tetragonal Zr4Ag3In (P4/mmm)
functional: DFT (LDA)
volume: 19.0 Å^3/atom

cubic HfRuCoGa (F-43m)
functional: revTPSS
volume: 14.0 Å^3/atom

Ge2SiC (P-4m2), at 12 GPa
functional: DFT (PBEsol)
volume: 14.9 Å^3/atom

tetragonal CdGa2Te4 (P-42m)
functional: DFT (PBEsol)
volume: 31.4 Å^3/atom
measured: CdGa2Te4 (I-4): volume 31.32 Å³/atom (diffraction)

rhombohedral Ta2CoIr3 (R-3m)
functional: SevenNet-0 (machine-learned potential)
volume: 15.0 Å^3/atom

monoclinic CsCl2 (C2/m)
functional: DFT (PBEsol)
volume: 37.6 Å^3/atom

tetragonal TiAgAl2 (P4/mmm)
functional: DFT (PBEsol)
volume: 15.8 Å^3/atom

orthorhombic ordered Mg0.5Hg0.5Te0.75Se0.25 (Fmm2)
functional: DFT (PBEsol)
volume: 32.2 Å^3/atom

WMo2S2Se4 (Cm), +2.4% uniaxial strain along [010]
functional: optB88-vdW
volume: 20.6 Å^3/atom

trigonal ordered Mg0.25Cd0.75S0.75Se0.25 (P3m1), P = 1 GPa
functional: DFT (PBEsol)
volume: 24.6 Å^3/atom

Pt5Ge (P-1)
functional: DFT (PBEsol)
volume: 15.1 Å^3/atom

NaGaS2 (I-42d)
functional: PET-MAD-S 1.6 (machine-learned potential)
volume: 22.8 Å^3/atom

Mg2InSbN4 (Pmn21)
functional: DFT (r2SCAN)
volume: 13.9 Å^3/atom

monoclinic KZrAsO5 (C2/c)
functional: DFT (PBEsol)
volume: 14.5 Å^3/atom

orthorhombic ordered Ba0.5Sr0.5PtGe3 (Amm2), under uniaxial strain of -1% in the [001] direction
functional: PET-MAD-S 1.6 (machine-learned potential)
volume: 21.1 Å^3/atom

rhombohedral ordered Sn0.6Ge0.2Si0.2 (R3m)
functional: DFT (PBEsol)
volume: 29.1 Å^3/atom

TiCrNiAl (F-43m), -2.4% uniaxial strain along [001]
functional: hybrid DFT (HSE06)
volume: 13.9 Å^3/atom

rhombohedral CdSe (R3m)
functional: optB88-vdW
volume: 29.6 Å^3/atom
measured: CdSe (P63mc): volume 28.05 Å³/atom (diffraction)

orthorhombic La4Pt2Zn3Ag3 (Fmm2)
functional: hybrid DFT (HSE06)
volume: 23.8 Å^3/atom

tetragonal ordered CaSe0.75Te0.25 (I4/mmm)
functional: PET-MAD-S 1.6 (machine-learned potential)
volume: 27.8 Å^3/atom

monoclinic Pb3SnS4 (C2/m), under biaxial strain of -1.5% in the (001) plane
functional: DFT (PBEsol)
volume: 24.7 Å^3/atom

CsCuCdSe2 (Cmme)
functional: PET-OMat-S (machine-learned potential)
volume: 31.3 Å^3/atom

triclinic Cd4Zn2Se2Te3S (P1)
functional: DFT (r2SCAN)
volume: 28.9 Å^3/atom

CdSbS2Br (C2/m)
functional: DFT (PBEsol)
volume: 23.9 Å^3/atom
measured: volume 24.56 Å³/atom (293 K, diffraction)

tetragonal Zr2Ge (I4/mcm)
functional: TM
volume: 19.7 Å^3/atom

hexagonal MgZn2S3 (P6_3mc)
functional: PET-OMat-S+D3(BJ) (machine-learned potential)
volume: 20.4 Å^3/atom

cubic CaPt4Ag (F-43m)
functional: DFT (r2SCAN)
volume: 17.8 Å^3/atom

trigonal ordered In0.25Ga0.75P0.25As0.75 (P3m1)
functional: DFT (r2SCAN)
volume: 23.5 Å^3/atom

trigonal Li2GeF6 (P-31m)
functional: SevenNet-0 (machine-learned potential)
volume: 10.2 Å^3/atom
measured: Li2GeF6 (P321): volume 10.48 Å³/atom (diffraction)

Be4Se3O (P-43m)
functional: DFT (LDA)
volume: 13.6 Å^3/atom

tetragonal NbV2 (I4_1/amd)
functional: r2SCAN+SOC
volume: 15.1 Å^3/atom

orthorhombic CsAuF4 (Immm)
functional: WC
volume: 18.4 Å^3/atom